DFT results

Crystal  Symmetry  Theory  Average volume per atom [Å^3/atom]  experiment
rhombohedral BiCrF$_{6}$  R$\bar{3}$  r2SCAN+U  11  -
monoclinic AlPO$_{4}$  Cc  r2SCAN+rVV10  15  AlPO4 (P3121): volume 12.86 Å³/atom (diffraction)
tetragonal ErOAt  P4/nmm  r2SCAN+rVV10  24  -
LiSrLaH6  F-43m  r2SCAN meta-GGA  11  -
rhombohedral NaTlS$_{2}$O$_{6}$  R3m  r2SCAN meta-GGA  17  -
AuCu3-type TmTl$_{3}$  -  r2SCAN meta-GGA  26  volume 25.22 Å³/atom (diffraction)
cubic Ho$_{2}$TcIn  Fm$\bar{3}$m  r2SCAN meta-GGA  23  -
LiCaGaN2  P21/c  r2SCAN meta-GGA  12  -
monoclinic AuAsSe  Cm  r2SCAN meta-GGA  22  -
AuSiAs  Cmc21  r2SCAN meta-GGA  23  -
L10 NbIr  -  r2SCAN meta-GGA  16  volume 15.67 Å³/atom (diffraction)
FeRh2Zn  Fm-3m  r2SCAN meta-GGA  13  -
tetragonal Lu$_{2}$SnO$_{2}$  I4/mmm  r2SCAN+rVV10  19  -
monoclinic TlNiTiTe$_{3}$  P2$_{1}$/m  r2SCAN+rVV10  26  -
tetragonal ThIr$_{3}$P  I4mm  DFT (PBEsol)  17  -
Ti2Mo3Si3  I4/m  r2SCAN+rVV10  14  -